First-principles data

When Mg2ScCrO6 (C2/m) is calculated with r²SCAN, the formation energy is -2.67 eV per atom.

We ran r²SCAN on Pt2Si4TiW (P2/m, No. 10) and found that its mean distance from the Pt site to its 6 nearest neighbours is 2.506 Å.

We ran rVV10 on C10H10Br2N2 (P-1, No. 2) (P = 1 GPa) and found that its lattice constant a is 6.393 Å, its lattice constant b is 7.015 Å, its lattice constant c is 7.043 Å, its density is 2.025 g/cm³, its mean distance to the nearest neighbour is 1.199 Å and its shortest distance from C to its first shell of neighbours is 1.086 Å. Measurements on C10H10Br2N2 (P-1) find a = 4.897, b = 7.654, c = 7.971 Å (single crystal, 293 K, single-crystal X-ray diffraction, on the paper's own axes).

When N (P6_3/mmc, No. 194) ((0001) biaxial strain, ε = -1%) is calculated with HSE06+D3 (remark: doubtful: two programs disagree under rev-vdW-DF2), the lattice constant c is 7.472 Å. When unstrained N (β, P63/mmc) is measured, a = 4.05, c = 6.604 Å (below -210.004 C).

We ran HSE on CdCsLaTe3 (Cmcm, No. 63) (+0.75% uniaxial strain parallel to [100]) and found that its theoretical band gap is 2.50 eV.

When ordered Ta0.25Nb0.75AsSe (C2, No. 5) (P = 5 GPa) is calculated with HSE, the theoretical band gap is 0.00 eV.

We ran HSE on hexagonal Laves phase Mn2Co3Ge (P63/mmc) (-0.5% biaxial strain in the (11-20) plane) and found that its volume is 13.3 Å³ per atom.

We ran MS1 on C6Ti2V3W (P-3m1, No. 164) and found that its theoretical band gap is 0.00 eV.

When Ag4SrZn (P-6m2, No. 187) ((0001) biaxial strain, ε = +2%) is calculated with HSE (remark: doubtful), the density of states within about 0.2 eV of the Fermi level is 0.390 states/eV per atom.

We ran WC on Co8MoTaW2 (P3m1, No. 156) (remark: doubtful: it includes the strain energy of another functional's geometry) and found that its formation energy is -0.07 eV per atom.

We ran r²SCAN on As2NbSn2Ti (P4mm, No. 99) and found that its volume is 19.9 Å³ per atom.

When InTi5 (Cmmm, No. 65) (-0.75% uniaxial strain parallel to [010]) is calculated with mBEEF, the density of states within about 0.2 eV of the Fermi level is 1.304 states/eV per atom.

We ran LDA on INiO6Rb (P312, No. 149) (P = 1.5 GPa) and found that its hole mass (harmonic mean over directions) is 3.697 m_e.

We ran r²SCAN on NiO (Fm-3m) (-0.8% biaxial strain in the (001) plane) (remark: not the ground state) and found that its volume is 9.1 Å³ per atom. As measured, unstrained NiO (Fm-3m) has a volume of 9.11 Å³/atom (diffraction).

When θ-Al2Cu (I4/mcm, No. 140) (-2.25% uniaxial strain parallel to [100]) is calculated with LDA, the density of states within about 0.2 eV of the Fermi level is 0.334 states/eV per atom, the energy relative to the unstrained cell is 3.528 meV/atom and the uniaxial stress, positive in tension is -3.398 GPa.

We ran PET-MAD-S 1.6+D3(BJ) (machine-learned potential) on GaVO4 (I41/amd) (remark: without LO-TO splitting) and found that its highest zone-center phonon is 997 cm⁻¹.

When As2NbSi2Ti (P4mm, No. 99) is calculated with GGA-PBEsol, the density of states within about 0.2 eV of the Fermi level is 0.304 states/eV per atom, the shear modulus (Hill average) is 111.7 GPa, the Young's modulus (Hill average) is 269.2 GPa, the elastic constant C11 is 279.4 GPa, the elastic constant C12 is 94.15 GPa and the elastic constant C13 is 77.38 GPa.

When HfSe2 (Pca2_1, No. 29) is calculated with r²SCAN, the formation energy is -1.36 eV per atom.

When Al3Mn (P4_2/mnm, No. 136) ((001) biaxial strain, ε = +1.6%) is calculated with BLYP, the magnetic moment is 0.24 μB per atom.

We ran PBEsol+DMFT on Cr3Sb2V3 (R32, No. 155) (P = 5 GPa) and found that its largest lasting moment of a d shell in the paramagnet is 0.313 μB, its largest instantaneous moment of a d shell is 2.029 μB and its mass enhancement of the quasiparticles is 1.340.

When Mo4TaW5 (P4/mmm, No. 123) is calculated with HSE (remark: doubtful), the density of states within about 0.2 eV of the Fermi level is 0.340 states/eV per atom.

When Sn3Pb3Se5Te (P3m1) is calculated with MACE-MPA-0 (machine-learned potential) (remark: without LO-TO splitting), the highest zone-center phonon is 158 cm⁻¹.

When BaMgO2 (P4/nmm, No. 129) is calculated with BEEF-vdW, the formation energy is -2.71 eV per atom.

When InKSe2 (R-3m, No. 166) is calculated with HSE, the bulk modulus is 40 GPa.